Relaxed structures from a DFT study of Li on C's site in SiC (F-43m); Li relaxed off the site, like an interstitial beside a vacancy

They can include metastable forms, forms that only their symmetry keeps from distorting, and reference structures, such as a clean host or a free molecule. Many lattices were held, and may come from another functional.

A supercell with the defect (31 C, 1 Li and 32 Si atoms, charge +1, net moment 2 μB), relaxed in r2SCAN:
64
Lattice="0 8.7081 0 -8.7081 0 0 0 0 8.7081" pbc="T T T"
Si -8.691 0.107 0.049
Si -2.161 6.546 0
C -3.258 1.081 1.08
C -5.457 3.247 1.072
C -1.132 3.293 1.067
C -3.26 5.444 1.084
C -7.628 5.451 1.08
C -5.407 7.576 1.077
C -1.063 7.652 1.106
Li -6.647 2.027 2.046
Si -4.299 2.17 2.171
Si -0.19 2.153 2.173
Si -6.543 4.396 2.163
Si -2.188 4.371 2.178
Si -4.337 6.509 2.182
Si -0.007 6.529 2.181
Si -2.191 8.692 2.186
Si -6.462 8.538 2.253
C -7.637 3.23 3.232
C -5.428 1.081 3.279
C -1.142 1.062 3.305
C -3.264 3.269 3.265
C -5.446 5.433 3.264
C -1.093 5.442 3.263
C -7.633 7.572 3.304
C -3.271 7.606 3.271
Si -0.015 4.353 4.348
Si -6.537 2.167 4.404
Si -2.194 2.179 4.372
Si -4.355 4.353 4.352
Si -6.528 6.51 4.373
Si -2.175 6.529 4.362
Si -4.342 8.694 4.369
Si -0.006 8.7 4.363
C -7.628 1.082 5.45
C -3.259 1.085 5.447
C -5.444 3.269 5.44
C -1.098 3.271 5.434
C -7.625 5.444 5.446
C -3.268 5.442 5.441
C -5.443 7.609 5.442
C -1.086 7.621 5.454
Si -2.168 0.001 6.541
Si -4.335 2.181 6.51
Si -0.015 2.189 6.516
Si -6.529 4.374 6.517
Si -2.177 4.365 6.529
Si -4.347 6.532 6.534
Si -6.526 8.698 6.525
Si -0.001 6.55 6.552
C -5.4 1.069 7.565
C -1.087 1.119 7.622
C -7.638 3.299 7.572
C -3.275 3.274 7.607
C -5.447 5.447 7.616
C -1.086 5.452 7.623
C -3.256 7.622 7.623
C -7.609 7.667 7.662
Si -6.504 2.189 8.519
Si -2.195 2.19 8.69
Si -4.354 4.361 8.693
Si -0.005 4.361 8.701
Si -6.53 6.533 8.704
Si -4.347 8.702 8.703

A supercell with the defect (107 C, 1 Li and 108 Si atoms, charge +1, net moment 2 μB), relaxed in r2SCAN:
216
Lattice="0 13.0622 0 -13.0622 0 0 0 0 13.0622" pbc="T T T"
Si -4.354 0 0.001
Si -13.06 8.709 0.002
Si -4.348 8.713 0
Si -10.876 10.872 0
Si -2.165 10.898 0.008
Si -13.039 0.081 0.099
C -7.606 1.078 1.079
C -3.269 1.09 1.091
C -9.793 3.263 1.073
C -5.443 3.266 1.086
C -1.148 3.31 1.064
C -7.617 5.443 1.084
C -11.983 5.451 1.076
C -3.281 5.456 1.084
C -9.796 7.618 1.086
C -5.438 7.621 1.086
C -1.091 7.621 1.088
C -11.971 9.795 1.094
C -7.603 9.778 1.086
C -3.258 9.803 1.092
C -9.743 11.913 1.075
C -5.439 11.968 1.088
C -1.074 11.991 1.122
Li -11.017 2.016 2.011
Si -8.65 2.167 2.166
Si -4.359 2.178 2.178
Si -0.207 2.167 2.16
Si -10.894 4.399 2.159
Si -6.526 4.358 2.172
Si -2.209 4.38 2.18
Si -8.705 6.533 2.172
Si -4.36 6.537 2.177
Si -0.008 6.538 2.176
Si -10.883 8.703 2.179
Si -6.523 8.697 2.178
Si -2.181 8.705 2.18
Si -8.675 10.849 2.185
Si -4.357 10.877 2.18
Si -0.007 10.864 2.191
Si -10.836 12.858 2.219
Si -2.205 13.049 2.192
Si -6.521 13.051 2.178
C -11.993 3.222 3.221
C -9.801 1.07 3.253
C -5.443 1.085 3.267
C -1.144 1.065 3.306
C -7.616 3.264 3.264
C -3.273 3.268 3.269
C -9.8 5.439 3.261
C -5.445 5.442 3.265
C -1.093 5.442 3.261
C -11.976 7.616 3.265
C -7.619 7.613 3.266
C -3.268 7.617 3.267
C -9.791 9.785 3.271
C -5.443 9.789 3.269
C -1.096 9.785 3.273
C -11.987 11.914 3.313
C -7.612 11.965 3.267
C -3.28 11.962 3.275
Si -0.019 4.343 4.344
Si -10.896 2.158 4.396
Si -6.526 2.172 4.358
Si -2.207 2.179 4.379
Si -8.711 4.35 4.35
Si -4.36 4.356 4.357
Si -10.889 6.531 4.354
Si -6.532 6.528 4.355
Si -2.181 6.532 4.358
Si -8.704 8.698 4.359
Si -4.354 8.704 4.359
Si -0.002 8.701 4.361
Si -10.878 10.85 4.384
Si -6.525 10.876 4.361
Si -2.183 10.877 4.36
Si -8.699 13.042 4.36
Si -0.01 13.048 4.365
Si -4.36 13.057 4.362
C -7.621 1.084 5.441
C -9.801 3.259 5.438
C -5.445 3.264 5.443
C -1.093 3.26 5.442
C -11.977 5.429 5.43
C -7.624 5.437 5.438
C -3.268 5.441 5.443
C -9.798 7.612 5.443
C -5.444 7.616 5.444
C -1.091 7.616 5.446
C -7.619 9.79 5.445
C -3.267 9.792 5.449
C -9.796 11.966 5.447
C -5.443 11.968 5.449
C -1.094 11.966 5.449
C -11.983 1.075 5.45
C -3.28 1.084 5.456
C -11.975 9.778 5.459
Si -8.706 2.171 6.532
Si -4.36 2.176 6.537
Si -0.007 2.175 6.538
Si -10.889 4.353 6.531
Si -6.532 4.354 6.528
Si -2.181 4.357 6.533
Si -8.707 6.528 6.529
Si -4.354 6.532 6.533
Si -0.004 6.529 6.53
Si -10.884 8.699 6.538
Si -6.528 8.705 6.534
Si -2.177 8.708 6.537
Si -8.703 10.878 6.537
Si -4.352 10.882 6.538
Si -0.001 10.879 6.538
Si -10.884 13.052 6.54
Si -6.528 13.056 6.536
Si -2.181 13.059 6.537
C -9.797 1.085 7.619
C -5.439 1.086 7.621
C -1.091 1.086 7.622
C -11.976 3.264 7.617
C -7.62 3.264 7.613
C -3.267 3.265 7.618
C -9.798 5.441 7.613
C -5.444 5.442 7.617
C -1.091 5.444 7.618
C -11.975 7.62 7.621
C -7.62 7.617 7.618
C -3.265 7.62 7.622
C -9.797 9.793 7.622
C -5.441 9.795 7.623
C -1.088 9.798 7.627
C -11.975 11.97 7.624
C -7.617 11.969 7.622
C -3.262 11.972 7.627
Si -13.06 0.002 8.711
Si -10.883 2.179 8.704
Si -6.524 2.177 8.698
Si -2.18 2.179 8.707
Si -8.704 4.358 8.698
Si -4.354 4.357 8.705
Si -0.002 4.359 8.703
Si -10.884 6.538 8.699
Si -6.528 6.533 8.705
Si -2.177 6.536 8.709
Si -8.705 8.707 8.707
Si -4.35 8.71 8.711
Si 0 8.716 8.716
Si -10.883 10.883 8.71
Si -6.526 10.883 8.711
Si -2.172 10.889 8.718
Si -8.704 13.059 8.706
Si -4.347 13.061 8.714
C -11.971 1.092 9.798
C -7.603 1.086 9.78
C -3.256 1.091 9.806
C -9.791 3.27 9.787
C -5.443 3.267 9.789
C -1.094 3.271 9.789
C -7.618 5.444 9.791
C -3.267 5.447 9.793
C -11.975 5.458 9.779
C -9.797 7.62 9.793
C -5.44 7.622 9.795
C -1.088 7.626 9.799
C -11.972 9.813 9.814
C -7.616 9.795 9.796
C -3.26 9.801 9.801
C -9.795 11.97 9.795
C -5.435 11.972 9.799
C -1.08 11.984 9.811
Si -10.877 0.001 10.876
Si -2.161 0.006 10.902
Si -8.676 2.185 10.852
Si -4.357 2.18 10.878
Si -0.005 2.189 10.869
Si -10.877 4.385 10.85
Si -6.525 4.361 10.876
Si -2.183 4.359 10.878
Si -8.702 6.537 10.878
Si -4.351 6.537 10.882
Si -0.001 6.538 10.879
Si -10.883 8.709 10.883
Si -6.525 8.71 10.883
Si -2.172 8.717 10.889
Si -13.058 10.913 10.914
Si -8.705 10.881 10.882
Si -4.345 10.888 10.889
Si -6.524 13.06 10.879
C -9.747 1.077 11.92
C -11.986 3.314 11.916
C -5.439 1.087 11.969
C -1.066 1.119 12.002
C -7.612 3.267 11.966
C -3.279 3.273 11.963
C -9.794 5.447 11.967
C -5.443 5.448 11.968
C -1.094 5.449 11.966
C -11.975 7.623 11.971
C -7.616 7.621 11.97
C -3.262 7.626 11.972
C -9.794 9.791 11.97
C -5.435 9.798 11.973
C -1.081 9.809 11.985
C -11.953 12.028 12.031
C -7.613 11.968 11.969
C -3.254 11.981 11.983
Si -10.823 2.24 12.865
Si -8.695 4.364 13.043
Si -0.01 4.367 13.048
Si -6.52 2.178 13.052
Si -2.204 2.191 13.05
Si -4.361 4.361 13.057
Si -10.884 6.54 13.052
Si -6.526 6.536 13.057
Si -2.181 6.537 13.059
Si -8.703 8.704 13.059
Si -6.524 10.879 13.06
Si -8.693 13.053 13.053

A supercell with the defect (31 C, 1 Li and 32 Si atoms, charge +1, net moment 2 μB), relaxed in HSE06 with r2SCAN's correction to the forces for the k-mesh:
64
Lattice="0 8.6873 0 -8.6873 0 0 0 0 8.6873" pbc="T T T"
Si -2.151 6.53 0
Si -8.665 0.107 0.057
C -3.248 1.075 1.078
C -5.443 3.235 1.07
C -1.129 3.283 1.064
C -7.609 5.434 1.078
C -3.25 5.428 1.082
C -5.391 7.553 1.075
C -1.058 7.63 1.105
Li -6.633 2.013 2.036
Si -0.187 2.144 2.161
Si -4.287 2.163 2.165
Si -6.525 4.381 2.156
Si -2.18 4.359 2.172
Si -4.323 6.491 2.176
Si -0.004 6.51 2.175
Si -6.441 8.509 2.248
Si -2.183 8.669 2.181
C -7.62 3.214 3.22
C -5.415 1.074 3.269
C -1.137 1.056 3.297
C -3.255 3.257 3.258
C -5.432 5.415 3.257
C -1.088 5.424 3.256
C -7.614 7.549 3.298
C -3.262 7.583 3.264
Si -4.341 4.341 4.341
Si -0.01 4.339 4.335
Si -6.52 2.159 4.389
Si -2.185 2.172 4.36
Si -6.508 6.491 4.362
Si -2.165 6.512 4.352
Si -4.328 8.67 4.357
Si -0.003 8.677 4.351
C -7.609 1.075 5.437
C -3.249 1.078 5.435
C -5.431 3.257 5.426
C -1.093 3.259 5.421
C -7.606 5.427 5.434
C -3.259 5.425 5.429
C -5.429 7.588 5.431
C -1.082 7.599 5.442
Si -2.158 0 6.525
Si -4.321 2.175 6.492
Si -0.011 2.181 6.5
Si -6.51 4.362 6.499
Si -2.167 4.354 6.513
Si -8.683 6.535 6.537
Si -4.333 6.515 6.518
Si -6.507 8.676 6.509
C -5.385 1.062 7.548
C -1.08 1.112 7.609
C -7.618 3.289 7.554
C -3.265 3.263 7.589
C -5.433 5.43 7.598
C -1.081 5.436 7.605
C -7.59 7.649 7.65
C -3.246 7.6 7.606
Si -6.48 2.19 8.494
Si -2.187 2.183 8.668
Si -4.34 4.349 8.671
Si -0.002 4.348 8.679
Si -6.511 6.516 8.683
Si -4.333 8.679 8.681

A supercell with the defect (31 C, 1 Li and 32 Si atoms, charge +1, net moment 2 μB), relaxed in PBEsol with r2SCAN's correction to the forces for the k-mesh:
64
Lattice="0 8.7165 0 -8.7165 0 0 0 0 8.7165" pbc="T T T"
Si -8.681 0.097 0.04
Si -2.156 6.552 -0.001
C -3.261 1.077 1.081
C -5.468 3.241 1.074
C -1.134 3.293 1.068
C -3.261 5.446 1.084
C -7.635 5.452 1.081
C -5.409 7.575 1.074
C -1.055 7.661 1.104
Li -6.661 2.025 2.051
Si -4.304 2.17 2.17
Si -0.188 2.176 2.195
Si -6.547 4.399 2.164
Si -2.188 4.374 2.181
Si -4.337 6.513 2.183
Si -0.004 6.534 2.18
Si -6.458 8.537 2.25
Si -2.188 8.701 2.185
C -7.643 3.237 3.243
C -5.437 1.08 3.28
C -1.141 1.06 3.31
C -3.268 3.268 3.268
C -5.449 5.435 3.267
C -1.092 5.445 3.267
C -7.641 7.579 3.304
C -3.271 7.611 3.272
Si -6.541 2.169 4.409
Si -2.194 2.181 4.376
Si -4.357 4.356 4.356
Si -0.011 4.36 4.355
Si -6.529 6.515 4.374
Si -2.173 6.535 4.365
Si -4.343 8.7 4.37
Si -0.003 8.706 4.365
C -5.448 3.268 5.446
C -1.098 3.272 5.44
C -3.269 5.444 5.446
C -5.445 7.611 5.446
C -7.635 1.078 5.456
C -3.261 1.082 5.454
C -7.63 5.447 5.454
C -1.085 7.624 5.459
Si -4.338 2.182 6.516
Si -0.012 2.188 6.52
Si -6.531 4.374 6.523
Si -2.176 4.367 6.536
Si -4.347 6.535 6.539
Si -6.528 8.702 6.525
Si -2.165 8.715 6.547
Si -8.713 6.553 6.556
C -5.404 1.061 7.572
C -1.082 1.114 7.636
C -7.646 3.295 7.582
C -3.276 3.272 7.617
C -5.45 5.445 7.623
C -1.085 5.453 7.631
C -3.256 7.624 7.63
C -7.612 7.666 7.666
Si -6.51 2.182 8.527
Si -2.194 2.188 8.699
Si -4.358 4.36 8.701
Si -0.002 4.362 8.708
Si -6.532 6.533 8.709
Si -4.348 8.707 8.709
